HSE06 gives trigonal AgSbSe₂ (space group P3m1, no. 156) (pressure: 6 GPa) a theoretical Eg (direct) of 0.642 eV.
B3PW91 predicts that zinc blende ZnSe (space group F4̄3m, no. 216) (uniaxial strain ∥ [111]: +2%) has a theoretical Eg (direct) of 2.431 eV. Experiment gives unstrained ZnSe (F-43m) a band gap of 2.69 eV (direct).
HSEsol gives Pb3ZrTi2O9 (space group Pmm2) a theoretical Eg (direct) of 3.546 eV.
PBE predicts that cubic NbNaO₃ has a theoretical Eg (direct) of 2.461 eV. Experiment gives NbNaO3 (Pbcm) a smallest direct gap of 4.45 eV (295 K, spectroscopic ellipsometry).
HSE06 predicts that 4H-SnSe₂ (space group P6₃mc, no. 186) has a theoretical Eg (direct) of 1.129 eV. Measurements on SnSe2 (CdI2 type (C6), P-3m1) find a smallest direct gap of 1.62 eV (direct transition, optical absorption).
PW91 gives Cd8S7Se (space group P3m1) a theoretical Eg (direct) of 0.761 eV.
r²SCAN gives rhombohedral Pb₂BiLiO₆ (space group R3, no. 146) a theoretical Eg (direct) of 1.403 eV.
GW (G0W0@PBE) predicts that trigonal ordered AlP₀.₅As₀.₅ (space group P3m1, no. 156) (uniaxial strain ∥ [0001]: -2%) has a theoretical Eg (direct) of 2.637 eV.